Simulation summary

HfSi₅C₃Ge₃ (space group P3m1) by r²SCAN → volume 15.2 Å³ per atom
HfWS₄ (space group Cmm2) by optB88-vdW → volume 20.4 Å³ per atom
Nb₃Si₂ (space group P4/mbm), -0.8% biaxial strain in the (100) plane by r²SCAN → volume 15.7 Å³ per atom
Mg2Cd3ZnS6 (space group P2/m) by PET-OMat-S (machine-learned potential) → volume 19.9 Å³ per atom
Ga₂Sc₆N (space group Fm3̄m) by r²SCAN → volume 18.8 Å³ per atom
WAu5 (space group P-62m) by PBEsol → volume 16.9 Å³ per atom
V₂NbTaPbO₁₁ (space group R3m), +1% biaxial strain in the (0001) plane by PBEsol → volume 15.2 Å³ per atom
RbY2TlSe4 (space group P-6m2), -1% biaxial strain in the (11-20) plane by r²SCAN → volume 29.5 Å³ per atom
TiCu2Al (space group P4/mmm) by HSE06 → volume 13.8 Å³ per atom; vs observed: TiCu2Al (Fm-3m): volume = 13.66 Å³/atom (diffraction)
CuPtBa₂ (space group P2₁/m) by BEEF-vdW → volume 31.9 Å³ per atom
PtHf₃S₂Se₆ (space group P2/m) by PET-OMat-S+D3(BJ) (machine-learned potential) → volume 22.8 Å³ per atom
TiReS₄ (space group R3m) by rev-vdW-DF2 → volume 17.9 Å³ per atom
PtSnS₄ (space group I4₁md) by PET-MAD-S 1.6 (machine-learned potential) → volume 21.0 Å³ per atom
Ca₃SiO (space group Imma), +1% uniaxial strain along [010] by HSE06 → volume 21.0 Å³ per atom; vs observed: unstrained Ca3SiO (Pnma): volume = 20.98 Å³/atom (diffraction)
ZrHfCu₄Se₆ (space group Pm), +0.8% uniaxial strain along [010] by rev-vdW-DF2 → volume 21.6 Å³ per atom
Sn₃NiCo₂La₃ (space group P6̄2m) by LDA → volume 20.4 Å³ per atom
molybdenum oxytetrachloride (MoOCl₄) (space group I4) by rev-vdW-DF2 → volume 22.9 Å³ per atom
SnGeSSe (space group P21/m), -1% biaxial strain in the (001) plane by rev-vdW-DF2 → volume 23.8 Å³ per atom
HfZr3S3Se5 (space group Cm) by HSE06+D3 → volume 25.0 Å³ per atom
R-Nb2O5 (space group C2/m) by MACE-MPA-0+D3(BJ) (machine-learned potential) → volume 14.5 Å³ per atom; vs observed: volume = 14.64 Å³/atom (diffraction)
NiRu₃W₂ (space group Cm) by r²SCAN → volume 14.0 Å³ per atom
Ca2Pd2GaSn3 (space group Cm), at 0.5 GPa by r²SCAN → volume 21.9 Å³ per atom
Ta2O5 (space group C2/m), +2.4% uniaxial strain along [100] by r²SCAN → volume 17.9 Å³ per atom; vs observed: unstrained Ta2O5 (Pmmm): volume = 12.73 Å³/atom (diffraction)
Al₃Ga₂In₂As₇ (space group R3m) by PBEsol → volume 24.3 Å³ per atom
PtW₃ (space group Pm3̄n), +1% biaxial strain in the (001) plane by TM → volume 15.9 Å³ per atom
Y₄Sb₃Bi (space group Fmmm) by r²SCAN → volume 30.4 Å³ per atom
Sn₂GaEu₃Sb (space group Cmce) by PBE+U → volume 34.0 Å³ per atom
KRbCd2Ir2Cl12 (space group C2), +1% uniaxial strain along [100] by PBEsol → volume 28.6 Å³ per atom
Al₃In₅Ba₂ (space group P4̄m2), at 2 GPa by r²SCAN → volume 26.4 Å³ per atom
Al₂Ag₂Y (space group I4/mmm) by revTPSS → volume 19.7 Å³ per atom
Cu₂STe (space group R3m) by MACE-MPA-0 (machine-learned potential) → volume 21.4 Å³ per atom
AlHg₂CuTe₄ (space group Pmn2₁) by LDA → volume 29.7 Å³ per atom